Simulation summary

## Ga2Al2SbAs3 (space group Fmm2, No. 42), Mg_{Al} defect, 1 in 8
DFT-PBEsol results
a-axis lattice constant: 8.156 Å
lattice parameter b: 8.235 Å
c-axis lattice parameter: 11.64 Å
doped-site bond distance d_avg, averaged over the 4 nearest neighbours: 2.602 Å
volume change per atom: 0.780 %

## tin carbide (space group P3m1, No. 156)
DFT-PBE results
a-axis lattice constant: 3.595 Å
c-axis lattice parameter: 14.69 Å

## In5P3As2 (space group R3m, No. 160)
DFT-PBEsol results
a-axis lattice constant: 4.213 Å
c-axis lattice parameter: 51.61 Å
theoretical density: 5.129 g/cm^3
nearest-neighbor distance averaged over all atoms: 2.562 Å
minimum interatomic distance: 2.544 Å

## perovskite potassium nickel trifluoride, Sr_{K} defect, 1 in 6
DFT-PBEsol results
a-axis lattice constant: 4.001 Å
doped-site bond distance d_avg, averaged over the 12 nearest neighbours: 2.727 Å
volume change per atom: 1.904 %

## HfZrN2 (space group P4/mmm, No. 123), B_{N} defect (next to 2 Hf and 4 Zr), 1 in 16
DFT-r2SCAN results
a-axis lattice constant: 3.231 Å
c-axis lattice parameter: 4.568 Å
doped-site bond distance d_avg, averaged over the 6 nearest neighbours: 2.280 Å
volume change per atom: 1.244 %

## TiSnS2Se2 (space group C2/m, No. 12)
PBE+D3(BJ) results
a-axis lattice constant: 13.10 Å
lattice parameter b: 3.580 Å
c-axis lattice parameter: 6.449 Å
theoretical density: 4.853 g/cm^3
nearest-neighbor distance averaged over all atoms: 2.529 Å
conventional unit cell angle β: 118.4 degrees

## WSiC2 (space group P63mc, No. 186), Al_{Si} defect, 1 in 8
DFT-r2SCAN results
a-axis lattice constant: 3.124 Å
c-axis lattice parameter: 11.15 Å
doped-site bond distance d_avg, averaged over the 4 nearest neighbours: 2.025 Å
volume change per atom: 1.016 %

## NiPt3Si4 (space group Pm, No. 6), As_{Si} defect (next to 1 Ni, 5 Pt and 2 Si), 6.25% As
DFT-r2SCAN results
a-axis lattice constant: 5.498 Å
lattice parameter b: 3.554 Å
c-axis lattice parameter: 5.923 Å
doped-site bond distance d_avg, averaged over the 8 nearest neighbours: 2.635 Å
volume change per atom: 1.052 %

## TiPtSe2Te2 (space group Pm, No. 6)
r2SCAN+D3(BJ) results
a-axis lattice constant: 6.219 Å
lattice parameter b: 3.742 Å
c-axis lattice parameter: 6.256 Å
theoretical density: 7.483 g/cm^3
nearest-neighbor distance averaged over all atoms: 2.572 Å
conventional unit cell angle β: 90.03 degrees

## Ca2Mn3O8 (space group C2/m, No. 12)
DFT-PBEsol results
remark: not the ground state
a-axis lattice constant: 10.95 Å
lattice parameter b: 5.803 Å
c-axis lattice parameter: 4.916 Å
theoretical density: 4.210 g/cm^3
nearest-neighbor distance averaged over all atoms: 1.932 Å
conventional unit cell angle β: 109.6 degrees
observed: a = 11.023, b = 5.846, c = 4.943 Å (300 K, neutron powder diffraction, on the paper's own axes)

## rocksalt sodium fluoride, Ag_{Na} defect, 1 in 16
DFT-PBEsol results
a-axis lattice constant: 4.651 Å
doped-site bond distance d_avg, averaged over the 6 nearest neighbours: 2.409 Å
volume change per atom: 1.551 %

## BaCuB2O5 (space group C2, No. 5)
DFT-PBE results
a-axis lattice constant: 6.494 Å
lattice parameter b: 9.254 Å
c-axis lattice parameter: 4.124 Å
observed: a = 6.485, b = 9.165, c = 3.971 Å (on the paper's own axes)

## SiGe (space group Pm, No. 6), Sb_{Ge} defect (site 4 of 6), 16.7% Sb
DFT-PBE results
a-axis lattice constant: 6.934 Å
lattice parameter b: 4.034 Å
c-axis lattice parameter: 9.855 Å
doped-site bond distance d_avg, averaged over the 4 nearest neighbours: 2.638 Å
volume change per atom: 4.641 %

## germanium (space group Ia-3, No. 206)
DFT-PBEsol results
a-axis lattice constant: 6.948 Å
theoretical density: 5.753 g/cm^3
nearest-neighbor distance averaged over all atoms: 2.456 Å
shortest distance between non-H atoms: 2.456 Å
observed: a = 6.932 Å, density 5846 kg/m³ (δ, cubic, metastable, decompressed from high pressure)

## GaAlN2 (space group Pmn21, No. 31), Si_{Ga} defect, 1 in 8
DFT-PBEsol results
a-axis lattice constant: 3.144 Å
lattice parameter b: 5.433 Å
c-axis lattice parameter: 5.109 Å
doped-site bond distance d_avg, averaged over the 4 nearest neighbours: 1.784 Å
volume change per atom: -0.012 %

## HfSnO4 (space group Cmmm, No. 65), Al_{Sn} defect, under +1.6% of biaxial strain in the (100) plane ({110} on the underlying tetragonal axes), 1 in 4
DFT-PBE results
a-axis lattice constant: 6.728 Å
lattice parameter b: 7.008 Å
c-axis lattice parameter: 3.274 Å
doped-site bond distance d_avg, averaged over the 6 nearest neighbours: 2.021 Å
volume change per atom: -1.189 %

## Pt5Au3 (space group I4/mmm)
DFT-PBE results
a-axis lattice constant: 5.670 Å
c-axis lattice parameter: 8.171 Å

## Sc6NiTe2 (space group P31m, No. 157)
DFT-PBEsol results
a-axis lattice constant: 7.687 Å
c-axis lattice parameter: 3.681 Å

## NbMo2SnS8 (space group P-6m2, No. 187)
PBE+D3(BJ) results
a-axis lattice constant: 3.296 Å
c-axis lattice parameter: 23.82 Å

## NaLiAg2Cl4 (space group Pmm2, No. 25)
DFT-PBEsol results
a-axis lattice constant: 3.856 Å
lattice parameter b: 5.395 Å
c-axis lattice parameter: 7.639 Å

## 211 MAX phase Zr2AlC
DFT (LDA) results
a-axis lattice constant: 3.270 Å
c-axis lattice parameter: 14.39 Å
theoretical density: 5.518 g/cm^3
nearest-neighbor distance averaged over all atoms: 2.451 Å
minimum interatomic distance: 2.263 Å
observed: a = 3.323, c = 14.57 Å (powder XRD), density 5.3 g/cm³ (theoretical density from lattice parameters)

## Al5PAs4 (space group R3m, No. 160)
DFT-PBE results
a-axis lattice constant: 4.021 Å
c-axis lattice parameter: 49.24 Å
theoretical density: 3.364 g/cm^3
nearest-neighbor distance averaged over all atoms: 2.450 Å
minimum interatomic distance: 2.388 Å

## W3Mo2N5 (space group Cm, No. 8)
DFT-r2SCAN results
a-axis lattice constant: 7.564 Å
lattice parameter b: 2.859 Å
c-axis lattice parameter: 9.958 Å
conventional unit cell angle β: 109.3 degrees

## Na17CdSb6 (space group P-62m, No. 189)
DFT-PBEsol results
a-axis lattice constant: 9.170 Å
c-axis lattice parameter: 9.520 Å

## In3Al2N5 (space group R3m, No. 160)
DFT-PBE results
a-axis lattice constant: 3.378 Å
c-axis lattice parameter: 41.90 Å

## ZrTiH2 (space group Pmmm, No. 47)
DFT-PBEsol results
a-axis lattice constant: 3.025 Å
lattice parameter b: 3.107 Å
c-axis lattice parameter: 4.767 Å

## GaAl2Sb2As (space group P3m1, No. 156), Te_{Sb} defect (next to 1 Al and 3 Ga), 1 in 8
DFT-PBE results
a-axis lattice constant: 4.312 Å
c-axis lattice parameter: 10.51 Å
doped-site bond distance d_avg, averaged over the 4 nearest neighbours: 2.765 Å
volume change per atom: 1.276 %

## W2GeSiO8 (space group Cmmm), N substituting for O (next to 1 Si), 6.25% N
DFT-PBEsol results
a-axis lattice constant: 6.403 Å
lattice parameter b: 6.588 Å
c-axis lattice parameter: 5.626 Å
mean separation between the doped site and its nearest neighbour (NN): 1.766 Å
volume change per atom: 0.181 %

## In2GaAl2P5 (space group Cm, No. 8)
DFT-PBEsol results
a-axis lattice constant: 13.19 Å
lattice parameter b: 3.973 Å
c-axis lattice parameter: 9.729 Å

## HfTiN2 (space group P3m1)
DFT-PBE results
a-axis lattice constant: 3.128 Å
c-axis lattice parameter: 15.14 Å

## Sb4Se3Te3 (space group C2/m, No. 12)
DFT-PBEsol results
a-axis lattice constant: 19.52 Å
lattice parameter b: 4.147 Å
c-axis lattice parameter: 7.186 Å
theoretical density: 6.361 g/cm^3
nearest-neighbor distance averaged over all atoms: 2.885 Å
conventional unit cell angle β: 96.68 degrees

## Ge5SnN8 (space group Pm, No. 6)
DFT-PBE results
a-axis lattice constant: 8.198 Å
lattice parameter b: 3.170 Å
c-axis lattice parameter: 8.283 Å